DFT results

With r2SCAN meta-GGA, we obtain for a (100) slab of MnP-type NiGe (5.3 Å thick film) a work function of 4.60 eV.
Calculations on a two-dimensional crystal of GeSb2S2Te2 [R3m] (layer count 2) with rVV10 (remark: doubtful) yield a work function of 6.36 eV.
Calculations on a (11-20) slab of AuCuSn2 [P-6m2] (8.5 Å thick film) with DFT (PBEsol) yield a work function of 4.51 eV.
Calculations on the (001) surface of IrO2 [P42/mnm] (7.9 Å film) with DFT (PBE) yield a work function of 4.94 eV.
Calculations on a two-dimensional crystal of TaS2 [R-3m] (layer count 2) with PBE+D3(BJ) yield a work function of 5.10 eV. Experimentally, TaS2 (P63/mmc) has a work function of 5.6 eV.
With DFT-LDA, we obtain for an I substitutional on S in a sheet of HfS2 (substituted fraction x = 1/24) (remark: doubtful) a work function of 5.23 eV.
With rev-vdW-DF2, we obtain for a two-dimensional crystal of Ge2Sb4SeTe7 [Cm] (layer count 2) (remark: doubtful) a work function of 4.52 eV.
Calculations on the (110) surface of L10 NiPt [P4/mmm] (11.5 Å film) with DFT (PBE) yield a work function of 5.27 eV.
With r2SCAN meta-GGA, we obtain for a (11-20) slab of W2GeSi [P-6m2] (6.3 Å thick film) a work function of 4.36 eV.
Calculations on a (010) slab of Ga2AlAsSb2 [Imm2] (6.4 Å thick film) with WC (remark: doubtful) yield a work function of 4.64 eV.
With r2SCAN meta-GGA, we obtain for a (110) slab of L21 TiCo2Mn (8.3 Å thick film) (remark: doubtful) a work function of 4.49 eV.
With DFT-LDA, we obtain for a (11-20) slab of TiMoN2 [P-6m2] (8.5 Å thick film) a work function of 4.01 eV.
Calculations on a (11-20) slab of HfZrN2 [P-6m2] (4.7 Å thick film) with DFT (PBEsol) yield a work function of 3.75 eV.
With DFT-LDA, we obtain for a (10-10) slab of VMoAs2 [P-3m1] (8.6 Å thick film) a work function of 4.88 eV.
With r2SCAN meta-GGA, we obtain for a (11-20) slab of Nb4C2PS [P-6m2] (8.3 Å thick film) a work function of 4.13 eV.
With DFT (PBEsol), we obtain for a (010) slab of TiVO4 [Cmmm] (6.5 Å thick film) a work function of 5.19 eV.